Computed values

Crystal & Symmetry & Functional & Heat of formation [eV per atom] & measured \\
\hline
FeCo2Ga & Fm-3m & r2SCAN & -0.27 & formation enthalpy -103.2 kJ/mol (powder, 298 K, high-temperature direct synthesis calorimetry) \\